Computed values

We ran PBEsol on ordered KCl0.5Br0.5 (C2/m, #12) (shear strain of +6.75% between the [100] and [010] directions) (remark: without LO-TO splitting) and found that its top optical phonon is 166 cm⁻¹.

When beta-silicon nitride (biaxial ε∥ = +1%, (11-20) plane) is calculated with PET-OMAD-S+D3(BJ) (machine-learned potential), the energy relative to the unstrained cell is 2.860 meV/atom and the mean in-plane stress, positive in tension is 4.393 GPa.

We ran PBE on AlTaCl8 (P2) (remark: doubtful) and found that its mean electron mass is 4.19 electron masses.

We ran PBE on B2 nickel monoaluminide and found that its lattice constant a is 2.893 Å, its density is 5.873 g/cm³ and its mean distance to the nearest neighbour is 2.506 Å. In the lab, it shows a = 2.88 Å and a density of 5.88 g/cm³.